First-principles data

Calculations on a neutral Al-on-Sn antisite (AlSn) in orthorhombic Sr$_3$Al$_2$SnGe (space group Imm2, No. 44) (35-site supercell) with r2SCAN meta-GGA yield a largest displacement of a host atom of 0.080 Å.

Experimentally, undoped Ca3V2O8 (R3c) has an optical gap of 3.55 eV (powder, UV-vis diffuse reflectance onset). With HSEsol, we obtain for K substituting for Ca (site 1 of 2) in Ca3V2O8 (space group C2/m) (16.7% K) a theoretical largest energy gap near the Fermi level of 4.184 eV, a theoretical E$_{gap}$ (HOMO-LUMO) of 0.000 eV, a net spin magnetic moment per cell of 1 μB and a maximum site-projected spin moment of 0.209 μB.

With DFT (PBEsol), we obtain for a (100) slab of monoclinic ordered Ge$_{0.4}$Si$_{0.6}$ (space group C2/c, No. 15) (H-terminated 8.7 Å slab) an excess energy per unit surface area vs. the bulk and free H$_2$ molecules of 0.352 J m-2.

With LDA (VWN), we obtain for the (110) surface of Ir8Ni (space group I4/mmm) (11.4 Å film) (remark: doubtful: it includes the strain energy of another functional's geometry) a specific surface energy of 3.43 J m-2.

Calculations on a (100) slab of tetragonal U$_2$Ni$_2$Sn (space group P4/mbm, No. 127) (d$_{slab}$ = 6.7 Å) with DFT (PBEsol) yield a net magnetization of 0.40 Bohr magnetons per atom.

With DFT (PBEsol), we obtain for a neutral Sr vacancy (next to 12 Pd, 3 Sr and 1 Y) in Sr3YPd8 (space group Cm) (36-atom cell, from the pure elements) a ΔE$_f$ of 1.37 eV.

Calculations on ScOI (space group C2/m) with r2SCAN+D3(BJ) yield an average volume per atom of 22.3 Å3/atom.

With optB88-vdW, we obtain for cubic SrPt$_4$Ge$_{12}$ (space group Im$\bar{3}$, No. 204) a density of states N(E) averaged over approximately E$_F$ ± 0.4 eV of 0.511 states/eV per atom.

As measured, BN (P63/mmc) has a band gap of 5.9 eV (hexagonal). With HSE06 hybrid DFT, we obtain for h-BN (space group P6$_3$/mmc, No. 194) a theoretical largest energy gap near the Fermi level of 5.534 eV and a theoretical E$_{gap}$ (HOMO-LUMO) of 5.534 eV.

Calculations on Cd on the In site (CdIn) in tetragonal ordered In$_{0.5}$Al$_{0.5}$P (space group I$\bar{4}$2d, No. 122) (substituted fraction x = 1/8) with HSE06 hybrid DFT (remark: doubtful: it includes the strain energy of another functional's geometry) yield an energy of substitution of 1.64 eV.

Calculations on a sheet of H4Al2Si2O9 (space group P1) (2 layers) with r2SCAN+D3(BJ) yield a theoretical band gap E$_g$ of 2.53 eV.

Calculations on orthorhombic Ti$_5$NbC$_2$As$_2$ (space group Amm2, No. 38) with mBEEF yield a density of states N(E) averaged over approximately E$_F$ ± 0.4 eV of 0.447 states/eV per atom.

With r2SCAN meta-GGA, we obtain for F on the O site (FO) in tetragonal Cu$_6$ZnO$_8$ (space group I4/mmm, No. 139) (substituted fraction x = 1/16) an energy of substitution of -0.94 eV.

With r2SCAN meta-GGA, we obtain for a (100) slab of monoclinic Nb$_2$Ti$_3$C$_5$ (space group C2/m, No. 12) (d$_{slab}$ = 4.4 Å) a specific surface energy of 4.07 J m-2.

Calculations on SrGa2S4 (space group I422) with HSE06 hybrid DFT yield a second-order elastic constant C$_{33}$ of 118.3 GPa, a second-order elastic constant C$_{44}$ of 21.20 GPa, a VRH Poisson's ratio of 0.236, a longitudinal acoustic velocity (polycrystalline average) of 4.273 km s⁻¹, a transverse sound velocity v$_t$ of the polycrystalline aggregate of 2.513 km s⁻¹ and a Debye temperature from elastic constants of 287.7 K.

With SevenNet-l3i5 (machine-learned potential), we obtain for a neutral Ag-on-Mg antisite (AgMg) in tetragonal MgY$_2$Ag$_5$ (space group I4/mmm, No. 139) (32-atom cell, chemical potentials of the pure elements) a ΔE$_f$ of 0.47 eV.

Calculations on Sn on the Al site (SnAl) (site 2 of 4) in rhombohedral Sr$_3$MgAl$_8$ (space group R3m, No. 160) (substituted fraction x = 1/32) with DFT (PBEsol) (remark: doubtful) yield a density of states N(E) averaged over approximately E$_F$ ± 0.4 eV of 0.541 states/eV per atom.

Calculations on rhombohedral MgYRh$_4$Sb$_2$ (space group R$\bar{3}$m, No. 166) with HSE06 hybrid DFT yield a density of states N(E) averaged over approximately E$_F$ ± 0.2 eV of 0.392 states/eV per atom.

Calculations on RbSnTe2S (space group P-1) with HISS yield a theoretical band gap E$_g$ of 1.75 eV.

With r2SCAN meta-GGA, we obtain for a neutral H interstitial in Cd2Zn2SSe3 (space group P3m1) (32-atom cell, from the pure elements) a ΔE$_f$ of 2.35 eV.

With N12, we obtain for a (11$\bar{2}$0) slab of rhombohedral Y$_2$ScAlO$_6$ (space group R$\bar{3}$, No. 148) (d$_{slab}$ = 10.9 Å) a valence band maximum below the vacuum level of 5.79 eV.

Calculations on a (110) thin film of Ru$_2$CoCuAl$_4$ (ca. 8 Å thick, outermost aluminum exchanged for nickel) with HSE06 hybrid DFT (remark: doubtful) yield a work function φ of 4.38 eV.

Calculations on the (11-20) surface of Sc6ReO12 (space group R-3) (9.2 Å film) with HISS yield a maximum site-projected spin moment of 0.490 μB.

Calculations on hexagonal FeCoPt (space group P$\bar{6}$m2, No. 187) with AM05 yield a density of states N(E) averaged over approximately E$_F$ ± 0.2 eV of 0.685 states/eV per atom, a Fermi velocity averaged over the Fermi surface of 3.243 10⁵ m/s, a near-E$_F$ spin polarization of -58.49 % and a maximum site-projected spin moment of 2.788 μB.